crystal; symmetry; case; method; volume per atom [A^3/atom]; measured
Mg2HgZnS4 (magnesium mercury zinc sulfide); P3m1, no. 156; -; PBEsol+D3(BJ); 21.7; -
LiRuF6 (lithium ruthenium fluoride); P312, no. 149; -; DFT-r2SCAN; 11.8; -
scheelite SrWO4; I41/a, no. 88; +1.5% [110] uniaxial strain; DFT-PBEsol; 14.5; -
In5As2Sb3; Imm2, no. 44; -1.5% isotropic strain within the (001) plane; DFT-HSE06; 31.8; -
GaAl3N4 (gallium aluminum nitride); P-4m2, no. 115; +2% isotropic strain within the (100) plane; DFT-PBEsol; 11.0; -
InAl3Sb4 (indium aluminum antimonide); R3m, no. 160; -; SCAN+rVV10; 30.4; -
CdGeAsSb; Cc, no. 9; -; PBE0-1/3; 27.8; -
Cs2Li4BiSb (cesium lithium bismuth antimonide); Pmm2, no. 25; -; DFT-PBEsol; 31.8; -
wurtzite BAs; P63mc, no. 186; -; DFT-r2SCAN; 13.7; BAs (F-43m): volume 13.63 Å³/atom (diffraction)
SnSeTe; P-3m1; -1.5% biaxial strain in the (0001) plane; DFT (LDA); 26.1; -
InGaAl2N4 (indium gallium aluminum nitride); P-42m, no. 111; under an applied pressure of 10 GPa; PET-OMat-S (machine-learned potential); 11.5; -
InBSb2; C222, no. 21; -; DFT-r2SCAN; 22.7; -
IrNiSi2; Pmm2; -; BLYP; 13.6; -
Mg2PtPd intermetallic; P4/mmm, no. 123; -; MS1; 15.4; -
Sr3AlIn2 intermetallic; P4/mmm, no. 123; -; SG4; 31.4; -
Mg3ZnO4 (magnesium zinc oxide); P-6m2, no. 187; -; revTPSS; 11.2; -
VWMoRu intermetallic; F-43m, no. 216; -; DFT (LDA); 14.1; -
Nb4TeS; Imma, no. 74; -; r2SCAN+rVV10+SOC; 20.6; -
ScNb2Si2 (scandium niobium silicide); P4/mbm, no. 127; -; PET-MAD-S 1.6 (machine-learned potential); 16.5; -
SnSi7 (tin silicide); P3m1, no. 156; +3.6% isotropic strain within the (0001) plane; DFT-PBEsol; 22.9; -
Zr2BC; Amm2, no. 38; -; PET-MAD-S 1.6 (machine-learned potential); 12.6; -
LuSc3S4F4; I4mm, no. 107; +0.75% isotropic strain within the (110) plane; DFT-r2SCAN; 14.3; -
MgPbF6 (magnesium lead fluoride); Fm-3m, no. 225; -; MS0; 16.5; MgPbF6 (R-3): volume 13.88 Å³/atom (diffraction)
Cu4SnSb (copper tin antimonide); P4/mmm, no. 123; -; DFT-PBEsol; 15.6; -
TiMnRhSi; F-43m; -; HSEsol; 12.2; -
Ba2CdWO6 (barium cadmium tungsten oxide); I4/m, no. 87; under an applied pressure of 6 GPa; DFT-r2SCAN; 14.0; -
FePt2Ni intermetallic; Cmmm, no. 65; -; SevenNet-0 (machine-learned potential); 13.6; -
NbSi; Pnma; -; PET-OMAD-S (machine-learned potential); 15.1; -
Pb2Sn2SeSTe2; Pm, no. 6; -; BLYP; 34.8; -
BaSr2MgAg2; I4mm; -; r2SCAN+SOC; 33.4; -
BaZnO2 (barium zinc oxide); P3121, no. 152; -; r2SCAN+rVV10; 16.6; volume 16.84 Å³/atom (diffraction)
CuTi2Sb3 (copper titanium antimonide); P-4m2, no. 115; -; SG4; 19.1; volume 22.18 Å³/atom (diffraction)